Computed values

tetragonal U2Pd2In in P4/mbm by DFT (r2SCAN) => total magnetic moment per atom 0.00 Bohr magnetons per atom
rhombohedral LaFeO3 by r2SCAN+U => maximum magnetic moment on an individual atom 3.92 Bohr magnetons, saturation magnetic polarisation J_s 0.00 T, energetic preference for ferromagnetism over the lowest-lying alternative ordering -252 meV per magnetic atom [expt.: LaFeO3 (Pnma): saturation magnetisation 0.008294 T (weak ferromagnetism of canted antiferromagnet); LaFeO3 (orthorhombic perovskite, Pnma): ordered moment 4.6 μB (for Fe)]
3R-AgNiO2, double counting: following, kelvin: 600 by PBEsol+DMFT at 600 K, paramagnetic => PM-state E_gap (DMFT) 0.0 eV, effective mass enhancement from dynamical mean-field theory 3.3, Sommerfeld coefficient γ per formula unit from DMFT 32.0 mJ/(mol K²), largest long-time local moment (z component, paramagnetic DMFT) 1.1 Bohr magnetons, highest DMFT-calculated instantaneous local moment along the quantization axis 1.54 Bohr magnetons
trigonal MnPdF6 in P312 by r2SCAN+U => density ρ 3.81 g/cc, decomposition energy (negative if stable) 85 meV atom⁻¹
Mg3NiAs2 in P-3m1 by hybrid DFT (HSE06) => calculated bandgap 0.31 eV
tetragonal Sr2NiWO6 by r2SCAN+U => maximum magnetic moment on an individual atom 1.71 Bohr magnetons, saturation magnetic polarisation J_s 0.00 T, energetic preference for ferromagnetism over the lowest-lying alternative ordering -13 meV per magnetic atom [expt.: ordered moment 1.9 μB (tetragonal B-site ordered double perovskite, for Ni, 1.5 K, neutron powder diffraction)]
tetragonal Ta2OsRh in P4/mmm by DFT (PBE) => V/N 16.1 Å3/atom
tetragonal Co2Ge3Se4S4 in I-4 by a study of an altermagnet's splitting in HSE06 (with r2SCAN's k-mesh correction) => mean altermagnetic spin-splitting energy calculated with the HSE06 hybrid functional 0.112 eV
orthorhombic GdPt in Pnma by DFT (r2SCAN) => bulk elastic modulus 108 GPa
monoclinic PtAuSe3 in C2/m by hybrid DFT (HSE06) => calculated bandgap 0.60 eV
thoreaulite (SnTa2O6), gap: G0W0, wavelength: 589, thickness: 500 by r2SCAN+rVV10 with independent particles and G0W0's gap, at long wavelengths => independent-particle refractive index in the long-wavelength limit 2.24, Δn(ω→0) in the IPA 0.135 [expt.: refractive index 2.388 (at 589 nm, least principal value)]
ZnNi4GeO8 in F-43m by r2SCAN+U => heat of formation -1.35 eV atom⁻¹
Zr2FeSb2 in Pmc21 by DFT (r2SCAN) => maximum magnetic moment on an individual atom 2.23 Bohr magnetons, saturation magnetic polarisation J_s 0.00 T, abs((N_↑ − N_↓)/(N_↑ + N_↓)) at E_F 0.0 %, energetic preference for ferromagnetism over the lowest-lying alternative ordering -46 meV per magnetic atom
Na2BiO3 in C2 by DFT (r2SCAN) => shear modulus 38 GPa, Young modulus 95 GPa
MnPdAs in P4/nmm by DFT (PBE) => heat of formation -0.20 eV atom⁻¹
rhombohedral Li2Sc2CS2 in R-3m by DFT (r2SCAN) => total magnetic moment per atom 0.00 Bohr magnetons per atom
KCuF4 in Pnma by r2SCAN+rVV10 => heat of formation -2.23 eV atom⁻¹
hexagonal KNa2Zn3P3 in P63/mmc by DFT (r2SCAN) => heat of formation -0.57 eV atom⁻¹
trigonal Li3Hf4As5 in P-3m1 by DFT (r2SCAN) => density ρ 8.81 g/cc, decomposition energy (negative if stable) 91 meV atom⁻¹, atomisation energy per atom 4.66 eV atom⁻¹, N(E_F) 0.26 per eV per atom
SiB6O11 in C2 by DFT (r2SCAN) => heat of formation -2.59 eV atom⁻¹
Ba2MnFeO6 in P4/mmm by DFT (r2SCAN) => total magnetic moment per atom 0.70 Bohr magnetons per atom
orthorhombic Sc2ClF5 in Amm2 by r2SCAN+rVV10 => V/N 18.3 Å3/atom
tetragonal La2CrMoO6 in I4/m by DFT (PBE) => density ρ 6.95 g/cc, decomposition energy (negative if stable) 122 meV atom⁻¹, atomisation energy per atom 6.35 eV atom⁻¹
tetragonal Y3Ni4B4C3 in I4/mmm by DFT (PBE) => V/N 11.6 Å3/atom [expt.: volume 11.59 Å³/atom (diffraction)]